V5CAs3 (P63/mcm), (0001) surface / DFT (r2SCAN) / electron work function 4.16 eV
(201) Ni₂MgP surface (Pnma), no spin / DFT (r2SCAN) / electron work function 4.35 eV
(102) Al₄IrSrSi₂ surface (P4/mmm) / DFT (r2SCAN) / electron work function 4.15 eV
(101̄2) Pd₃NaB surface (P6/mmm) / DFT (r2SCAN) / electron work function 3.97 eV
(0001) hcp zinc metal surface (P6₃/mmc) / r²SCAN+rVV10 / electron work function 4.17 eV; vs lab value: work function 4.4 eV (single crystal, (0001) face, photoemission)
ErPt2Si2 (I4/mmm), (102) surface / DFT (r2SCAN) / electron work function 4.12 eV
Y3Ge7 (Cmmm), (061) surface / DFT (r2SCAN) / electron work function 3.96 eV
CaMo6S8 (R-3), (11-20) surface / DFT (r2SCAN) / electron work function 5.28 eV
(112̄2) Sn₃Zr₅O surface (P6₃/mcm) / DFT (PBEsol) / electron work function 3.85 eV
(130) GaTi₃N surface (Cmcm) / DFT (r2SCAN) / electron work function 3.96 eV
(210) CsCl-type BeCo surface / DFT (r2SCAN) / electron work function 4.45 eV
(111) Pd₅Hf surface (Cmmm) / r²SCAN+rVV10 / electron work function 4.54 eV